crystal	space group	case	method	remark	ionization energy [eV]	measured
rhombohedral ordered Sc0.5Al0.5N	R-3m	(10-10) slab, 3.5 Å thick	DFT-PBE	-	4.22	-
orthorhombic ordered CdS0.5Se0.5	Pmn21	(100) slab, 8.3 Å thick	DFT (LDA)	-	6.10	-
ZrS2	P63/mmc	sheet, 4 layers	PBE+D3(BJ)	-	6.18	ZrS2 (P-3m1): ionisation energy = 6.9 eV (single crystal, (001) face, photoemission threshold)
orthorhombic Li2HOI	Pnma	(001) slab, 9.7 Å thick	PBE+D4	-	5.76	-
Bi5SbTe2Se7	-	two-dimensional crystal	DFT (LDA)	-	5.84	-
zinc blende cadmium telluride	F-43m	(110) slab, 14.0 Å thick	DFT (LDA)	-	5.35	ionisation energy = 5.78 eV ((110) face)
LiGaS2	Pna21	(010) surface, 11.8 Å film	DFT-PBEsol	-	6.39	-
AlBN2	-	(11-20)-oriented film, thickness ≈ 9 Å, indexed as {110} in the underlying cubic cell, Sb substituted for the outermost N	HSE06@PBE	-	5.36	-
GaAlN2	P3m1	(11-20) surface, 9.4 Å film	DFT-HSE06	-	6.62	-
rhombohedral Ca2NI	R-3m	(11-20) slab, 7.5 Å thick	HSE06@PBE	-	4.11	-
ordered GeAs0.5P0.5	-	Si-for-As substitution (site 3 of 3) in a sheet, dopant: Si, 11.1%	HSE03	doubtful	5.68	-
CsCl-type rubidium iodide	Pm-3m	(110) slab, 15.4 Å thick	PBE+D4	-	4.93	RbI (Fm-3m): ionisation energy = 7.12 eV (photoelectric threshold)
rhombohedral AlBAs2	R3m	(11-20) slab, 9.3 Å thick	DFT-r2SCAN	-	5.15	-
ZB gallium arsenide	-	(110) slab, 12.2 Å thick	HSE06@PBE	-	5.27	ionisation energy = 5.4 eV (single crystal, (110) face, cleaved surface, photoelectric yield spectra)
YSc2N3	Immm	(010) surface, 9.3 Å film	DFT-PBEsol	-	3.36	-
ordered W0.5Mo0.5S2	-	two-dimensional crystal, +2% in-plane biaxial strain	DFT-HSE06	-	6.16	-
trigonal ordered HgSe0.5Te0.5	P3m1	(11-20) slab, 6.7 Å thick	PBE+D3(BJ)	-	5.24	-
rhombohedral ordered CdS0.6Se0.4	R3m	(11-20) slab, 4.3 Å thick	revPBE+D3	-	5.87	-
alpha-GeSe	Pnma	sheet, 2 layers	HSE06@PBE	-	4.80	GeSe (orthorhombic (GeS-type, Pnma)): ionisation energy = 5.47 eV (photoemission)
Li2HfF6	P-31m	(11-20) surface, 10.1 Å film	DFT-PBE	-	7.61	-
hexagonal tungsten disulfide	P63/mmc	two-dimensional crystal, 2-layer-thick film	HSEsol	-	5.71	WS2 (R3m): ionisation energy = 5.74 eV (film, 1 layer)
GeSSe	P3m1	sheet, 2 layers	DFT-HSE06	doubtful: the step to a band edge, which was taken from another method's bands, may not hold here	6.46	-
hexagonal molybdenum ditelluride	-	two-dimensional crystal, 2-layer-thick film	DFT (LDA)	-	5.06	MoTe2 (P63/mmc): ionisation energy = 4.9 eV ((0001) face, photoemission)
BAs	P3m1	sheet, 2 layers	rev-vdW-DF2	doubtful	5.03	-